1. CoIrRu (Pmm2): TPSS density of states within about 0.2 eV of the Fermi energy 1.242 states/eV per atom, spin polarization around the Fermi energy 0.72 %, maximum spin magnetic moment on a single atom 1.070 μ_B
2. Tl₂O, 2D sheet: optB88-vdW lowest optical-branch frequency at the BZ center (negative for an imaginary mode) 43.78 cm-1
3. fergusonite NbLaO₄: HISS calculated band gap 6.08 eV [expt.: optical gap 4.35 eV (from a fit that allows for excitons, at an unstated temperature, by diffuse reflectance, on a powder)]
4. PdCuFe₂Te₈ (C2/m): PBEsol+DMFT calculated band gap 0.00 eV
5. LiH₃O₂ (C2/m), (001) in-plane biaxial strain of +1.5%, no out-of-plane cell relaxation: r²SCANh calculated lowest direct band-gap energy E_dir 6.572 eV
6. ZnPt₄Ru (P4/mmm): HSE06 hybrid DFT lowest optical-branch frequency at the BZ center (negative for an imaginary mode) 61.64 cm-1
7. Pt₈Fe (I4/mmm): EAM (force field) C44 92.22 GPa, Poisson's ratio ν_H in the Hill approximation 0.382, longitudinal sound velocity v_l (polycrystalline) 4.315 km s⁻¹, S-wave velocity of the polycrystalline material 1.885 km s⁻¹, elastic-constant Debye temperature T_D 259.7 K
8. Cu₂Y₂Sr₃O₅Se₂ (I4/mmm), in the Sr₃Sc₂Cu₂O₅Se₂ lattice: r2SCAN meta-GGA hole effective mass m_h* harmonically averaged over directions 0.871 m_0
9. SnZrSr₂O₆ (C2/m): rigid-ion Morse (force field) mean atomic volume 13.7 Å3/atom
10. InSc₂YP (P4/mmm): WC density of states within about 0.2 eV of the Fermi energy 0.466 states/eV per atom
11. ZnCoNb₂ (P4/mmm): r²SCAN+rVV10 density of states within about 0.2 eV of the Fermi energy 0.752 states/eV per atom, Fermi velocity averaged over the Fermi surface 3.289 10⁵ m/s
12. Al₆Ga₂Ru (P-62m): DFT (PBEsol) formation enthalpy -0.22 eV atom⁻¹